Calculated properties

At the PBEsol level, InCuGeS₄ (I-4) (remark: doubtful) shows a static dielectric constant of 10.7.
At the PBEsol level, Zn₄CdSSe₄ (R3m) shows a harmonic average of the effective mass of holes over crystal directions of 0.306 m_e, a G_H of 25.53 GPa, a polycrystalline Young's modulus (Hill) of 67.53 GPa, an elastic stiffness c11 of 101.8 GPa and an elastic stiffness c12 of 44.22 GPa.
At the GAM level, TlLi₂AsO₄ (I-42m) shows an average volume per atom of 14.3 A^3/atom.
At the HSE06 level, Na₃Ag₂AuC₆ (sodium silver gold carbide) (C2/m) shows a mean interatomic distance between silver and its 2 nearest neighbouring atoms of 2.046 Å.
At the HSE06 level, Hf₂Ta₃NbN₆ (hafnium tantalum niobium nitride) (P-6m2) shows a computed electronic band gap of 0.00 eV.
Measurements on SrCl2 (Fm-3m) find a volume of 28.23 Å³/atom (diffraction). According to HSE06+D3, fluorite-type SrCl₂ has an average volume per atom of 28.2 A^3/atom.
According to PBEsol, the Ba-Mg-Ga compound BaMgGa (P4/nmm) has a ΔE_f of -0.33 eV atom⁻¹.
At the r2SCAN level, the Ca-Ir-Sn compound CaIrSn (P4/nmm) shows a ΔE_f of -0.61 eV atom⁻¹.
At the PET-MAD-S 1.6 (machine-learned potential) level, PoAlGaTe4 (I-4) shows an elastic stiffness c44 of 15.33 GPa, a Poisson's ratio (Hill) of 0.152, a polycrystalline P-wave velocity of 2.650 km/s, a transverse sound velocity v_t of the polycrystalline aggregate of 1.698 km/s and a Debye temperature from elastic wave velocities of 172.4 K.
According to r2SCAN, AlGaCu₂Se₂S₂ (P1) has an electron band mass of 0.17 m_e.
According to PET-OMAD-S (machine-learned potential), CdPb₄STe₄ (R-3m) ((0001) biaxial strain, ε = +0.8%) has an average volume per atom of 30.6 A^3/atom.
At the DD-RSH-CAM level, InAl5P6 (C222) (on the lattice of InAl5As6) shows a computed minimum direct energy gap of 2.572 eV.